Simulation summary

When TaIrRhNi (Pmmm) (on the lattice of HfIrRhNi) is calculated with PBEsol+SOC, the magnetization M is 0.04 Bohr magnetons per atom.
When CuAuMnGeSe₄ (I-4) is calculated with DFT-PBEsol, the magnetization M is 0.58 Bohr magnetons per atom.
As measured, unstrained TiCo2Sn (L2_1 Heusler, Fm-3m) has a saturation moment per atom of 0.4925 μB (5 K, SQUID magnetometry). We ran DFT-r2SCAN on TiCo₂Sn (Fm-3m) (keeping the HfCo₂Sn lattice) and found that its magnetization M is 0.50 Bohr magnetons per atom.
When Cr₂RhAu₅ (I4/mmm) is calculated with DFT-r2SCAN, the magnetization M is 1.04 Bohr magnetons per atom.
When CaTiCu2 (P4/mmm) is calculated with DFT-HSE06, the magnetization M is 0.23 Bohr magnetons per atom.
We ran DFT-HSE06 on K2NiF4-type Sr₂MnO₄ (remark: not the ground state) and found that its magnetization M is 0.43 Bohr magnetons per atom.
When TiNbO4 (I-4m2) is calculated with AM05, the magnetization M is 0.10 Bohr magnetons per atom.
When Mn₄Pd₄Ge (I4/mmm) is calculated with DFT-HSE06 (remark: not the ground state), the magnetization M is 2.03 Bohr magnetons per atom.
When CrFeSe₂ (P-4m2) is calculated with rVV10 (remark: not the ground state), the magnetization M is 0.66 Bohr magnetons per atom.
We ran DFT-PBEsol on BaSr₂NiSi₂O₈ (P-3m1) and found that its magnetization M is 0.14 Bohr magnetons per atom.
When TaVIr₂O₈ (Immm) ((001) in-plane biaxial strain of +1%, no out-of-plane cell relaxation) is calculated with r²SCAN+rVV10, the magnetization M is 0.04 Bohr magnetons per atom.
We ran DFT (LDA) on Y₂VCu₃ (R-3m) (keeping the Y₂VIr₃ lattice) and found that its magnetization M is 0.43 Bohr magnetons per atom.
When vanadium(II) selenide (VSe) (P6₃/mmc) (biaxially strained by -1.6% in the (0001) plane) is calculated with DFT-PBEsol (remark: not the ground state), the magnetization M is 0.96 Bohr magnetons per atom.
When VRuFe₄ (F-43m) (keeping the TaRuFe₄ lattice) is calculated with TPSS (remark: doubtful), the magnetization M is 1.31 Bohr magnetons per atom.
We ran PBEsol+SOC on CaCo2O6 (P-31m) (+2.25% uniaxial strain along [11-20]) and found that its magnetization M is 0.44 Bohr magnetons per atom.
When MgMnCo2 (P4/mmm) (-2.25% biaxial strain in the (001) plane, other dimensions held) is calculated with HSE03 (remark: doubtful: it relaxed to a cell whose proportions differ from the given one's by over 8%), the magnetization M is 1.88 Bohr magnetons per atom.
When FeInAl₂ (I4/mmm) is calculated with DFT-HSE06, the magnetization M is 0.74 Bohr magnetons per atom.
When CrCuTe₄ (P2/m) is calculated with DFT-r2SCAN, the magnetization M is 0.49 Bohr magnetons per atom.
We ran optB86b-vdW on Ti₂PdAg (Fm-3m) and found that its magnetization M is 0.28 Bohr magnetons per atom.
Measurements on unstrained MnAlGe (Cu2Sb type, P4/nmm) find a saturation moment per atom of 0.567 μB (spontaneous moment). We ran vdW-DF-cx on Cu2Sb-type MnAlGe (P4/nmm) (-2% uniaxial strain along [001]) and found that its magnetization M is 0.65 Bohr magnetons per atom.
When Mn₂Ge (P6₃/mmc) (+4.5% [0001]/[11-20] shear strain) is calculated with DFT-HSE06, the magnetization M is 2.77 Bohr magnetons per atom.
We ran DFT-PBEsol on MnPt₂Ni₂ (C2/m) and found that its magnetization M is 0.79 Bohr magnetons per atom.
When CrRu₂Ga (Fm-3m) is calculated with SCAN, the magnetization M is 0.31 Bohr magnetons per atom.
We ran DFT-HSE06 on Ti₃Pt₂Au (P4/mmm) (keeping the Sc₃Pt₂Au lattice) and found that its magnetization M is 0.62 Bohr magnetons per atom.